Calculated properties

r2SCAN meta-GGA run on rock-salt TiC finished: density of states N(E) averaged over approximately E_F ± 0.2 eV = 0.130 states/eV per atom, polarization-averaged intraband plasma energy = 3.797 eV, ρ × λ (directional average) = 23.51 10⁻¹⁶ Ω m²
DFT-LDA run on In2Cu (space group I4/mcm), in the unit cell of AgIn2 finished: density of states N(E) averaged over approximately E_F ± 0.2 eV = 0.392 states/eV per atom
DFT (PBEsol) run on AlB2-type MgB2, (11-20)-plane biaxial strain: -2.4%, cell clamped out of plane finished: density of states N(E) averaged over approximately E_F ± 0.2 eV = 0.227 states/eV per atom, average band velocity magnitude at E_F = 8.592 10⁵ m/s, polarization-averaged intraband plasma energy = 7.370 eV, ρ × λ (directional average) = 8.482 10⁻¹⁶ Ω m², strain-induced change in total energy = 13.88 meV atom⁻¹, ⟨σ_∥⟩ (tension positive) = -10.42 GPa; vs lab value: unstrained MgB2 (P6/mmm): plasma energy 6.3 eV (in the basal plane, 295 K, ellipsometry and reflectivity)
DFT-LDA run on Mo3Ni (space group Pm-3m) finished: density of states N(E) averaged over approximately E_F ± 0.2 eV = 0.777 states/eV per atom, average band velocity magnitude at E_F = 5.560 10⁵ m/s, G_Hill = 92.63 GPa, Young's modulus (Voigt–Reuss–Hill average) = 250.2 GPa, elastic modulus C11 = 334.5 GPa, elastic modulus C12 = 251.3 GPa
PBE+rVV10L run on NbVHfN3 (space group I4mm), in the unit cell of HfTiNbN3 finished: density of states N(E) averaged over approximately E_F ± 0.2 eV = 0.559 states/eV per atom
r2SCAN meta-GGA run on HfNbC2 (space group P4/mmm) finished: density of states N(E) averaged over approximately E_F ± 0.2 eV = 0.282 states/eV per atom, average band velocity magnitude at E_F = 7.449 10⁵ m/s, G_Hill = 211.8 GPa, Young's modulus (Voigt–Reuss–Hill average) = 506.8 GPa, elastic modulus C11 = 547.0 GPa, elastic modulus C12 = 163.9 GPa
DFT (PBEsol) run on beta-LiAl (space group Fd-3m) finished: density of states N(E) averaged over approximately E_F ± 0.2 eV = 0.185 states/eV per atom, average band velocity magnitude at E_F = 5.398 10⁵ m/s, G_Hill = 35.02 GPa, Young's modulus (Voigt–Reuss–Hill average) = 85.04 GPa, elastic modulus C11 = 72.03 GPa, elastic modulus C12 = 38.40 GPa
DFT (PBE) run on AlB2-type NbB2 (space group P6/mmm), at 6 GPa finished: density of states N(E) averaged over approximately E_F ± 0.2 eV = 0.342 states/eV per atom, average band velocity magnitude at E_F = 8.219 10⁵ m/s
DFT (PBE) run on NbSiAs (space group P4/nmm), at 2 GPa finished: density of states N(E) averaged over approximately E_F ± 0.2 eV = 0.205 states/eV per atom
DFT (PBE) run on WTiGe2 (space group P4mm) finished: density of states N(E) averaged over approximately E_F ± 0.2 eV = 0.530 states/eV per atom, average band velocity magnitude at E_F = 4.713 10⁵ m/s
DFT (PBEsol) run on delta-CuTi finished: density of states N(E) averaged over approximately E_F ± 0.2 eV = 1.227 states/eV per atom, average band velocity magnitude at E_F = 3.856 10⁵ m/s
DFT (PBE) run on B1 ScP finished: density of states N(E) averaged over approximately E_F ± 0.2 eV = 0.124 states/eV per atom, G_Hill = 64.87 GPa, Young's modulus (Voigt–Reuss–Hill average) = 159.6 GPa, elastic modulus C11 = 220.7 GPa, elastic modulus C12 = 37.64 GPa, elastic modulus C44 = 51.38 GPa